Computed values

orthorhombic ZnCoHf (Cmcm, orthorhombic), -0.75% uniaxial deformation along [100] by r²SCAN (remark: without LO-TO splitting) => highest zone-center phonon frequency 269 cm-1
cubic AuCaBa3 (Pm-3m, cubic) by vdW-DF-cx (remark: without LO-TO splitting) => highest zone-center phonon frequency 143 cm-1
B2 CoGa (Pm-3m), +2% biaxial strain in the (111) plane by GW (G0W0@PBEsol) => density of states within about 0.2 eV of the Fermi level 0.728 states/eV per atom, mean Fermi velocity 2.195 10⁵ m/s
cubic Al2Pd (Fm-3m, cubic), applied [110]–[001] shear of +6.75% by PBEsol (remark: without LO-TO splitting) => highest zone-center phonon frequency 288 cm-1
trigonal InZn3LaCa (P3m1, trigonal) by r²SCAN (remark: without LO-TO splitting) => highest zone-center phonon frequency 190 cm-1
rhombohedral Mg2BaP2O8 (R-3, rhombohedral) by r2SCAN+D4 (remark: without LO-TO splitting) => highest zone-center phonon frequency 1178 cm-1
trigonal Ga2Zn2TbSr (P-3m1, trigonal) by PBEsol => bulk modulus 55 GPa
monoclinic Sr2Sb5As (Cm, monoclinic) by r2SCAN+D3(BJ) => formation energy -0.56 eV/atom
LaScAs (P4/nmm) by HSE06 => bulk modulus 72 GPa
orthorhombic TaNb (Cmmm, orthorhombic), lattice parameters set to NbMo values by r²SCAN => electron-phonon coupling constant λ 1.112, electrons' mean free path at 300 K 3.365 nm; vs experiment: unstrained TaNb (alloy, Im-3m): electron–phonon coupling constant 0.78 (by McMillan's formula, from measured Tc and Debye temperature)
Co4S3OCl4 (P3m1) by rVV10 (remark: doubtful) => mean electron effective mass 1.80 m_e
orthorhombic GaCu4La (Cmmm, orthorhombic) by PET-OMAD-S (machine-learned potential) => formation energy -0.22 eV/atom
tetragonal Ir2Nb (I4/mmm, tetragonal) by WC => density of states within about 0.2 eV of the Fermi level 1.386 states/eV per atom, mean Fermi velocity 2.902 10⁵ m/s
Mo3S3Se2Te (P3m1), +0.8% uniaxial strain along [1-100] by PET-OMAD-S+D3(BJ) (machine-learned potential) (remark: without LO-TO splitting) => highest zone-center phonon frequency 440 cm-1
tetragonal W5MnSi2 (P-4m2, tetragonal) by MACE-MPA-0 (machine-learned potential) => shear modulus (Hill average) 120.8 GPa, Young's modulus (Hill average) 314.2 GPa, highest zone-centre vibration of the computed cell 340.5 cm⁻¹, energy of mixing from Mn3Si and W3Si in the Pm-3n structure 57.57 meV/atom, Poisson's ratio (Hill average) 0.300, longitudinal speed of sound in a polycrystal 5.355 km/s
Hf3S3SeTe2 (P31m), +3.38% shear strain between [11-20] and [0001] by r2SCAN+D3(BJ) => calculated band gap 0.40 eV
tetragonal Sc8Si5C (I-4, tetragonal) by r²SCAN => volume 18.6 Å³/atom
monoclinic Sr2GeSe4 (P21/m, monoclinic) by vdW-DF2 => calculated band gap 0.90 eV; vs experiment: Sr2GeSe4 (Ama2): band gap 2.0 eV (optical)
tetragonal MnTl2Cl5Br (I4mm, tetragonal), lattice parameters set to Cs2MnCl5Br values by r²SCAN (remark: without LO-TO splitting) => highest zone-center phonon frequency 329 cm-1
orthorhombic VBaN3 (Cmcm, orthorhombic), external pressure of 8 GPa by HSE06 (remark: without LO-TO splitting) => highest zone-center phonon frequency 1264 cm-1
orthorhombic ZnCdS2 (Pmn21, orthorhombic) by SevenNet-l3i5 (machine-learned potential) => formation energy -0.72 eV/atom
cubic NiHg (Pm-3m, cubic), (001) biaxial strain, ε = -2.25% by PET-MAD-S 1.6 (machine-learned potential) => volume 15.1 Å³/atom; vs experiment: unstrained NiHg (P4/mmm): volume 13.99 Å³/atom (diffraction)
monoclinic ThAg2Rb2O4 (C2/m, monoclinic) by r2SCAN+D3(BJ) => calculated band gap 2.54 eV
orthorhombic Li5Mn (Cmmm, orthorhombic), lattice parameters set to MnPt5 values by r²SCAN => net magnetic moment 0.67 μB/atom
orthorhombic Pd3Ru3Ge2Si (Amm2, orthorhombic) by PBEsol => lowest optical phonon at the zone centre (negative if imaginary) 45.71 cm⁻¹
orthorhombic Sn3CdTeSSe2 (Amm2, orthorhombic), lattice parameters set to CdZn3TeSSe2 values by LDA => density of states within about 0.2 eV of the Fermi level 0.317 states/eV per atom
trigonal GaPbCsCl6 (P312, trigonal) by LDA => volume 32.1 Å³/atom
cubic FeV3 (Pm-3n, cubic), (001) biaxial strain, ε = -1.5% by PBEsol => lowest optical phonon at the zone centre (negative if imaginary) 180.6 cm⁻¹
tetragonal Ag2Pt4Mg2B (I4/mmm, tetragonal) by LDA => calculated band gap 0.00 eV
trigonal SnHf2Se6 (P-3m1, trigonal), (0001) biaxial strain, ε = +1.5% by optB88-vdW (remark: without LO-TO splitting) => highest zone-center phonon frequency 245 cm-1
B2 KH, (001) biaxial strain, ε = +2.4% by LDA (remark: without LO-TO splitting) => highest zone-center phonon frequency 443 cm-1
rhombohedral CdLiP (R-3m, rhombohedral) by PBEsol => volume 18.6 Å³/atom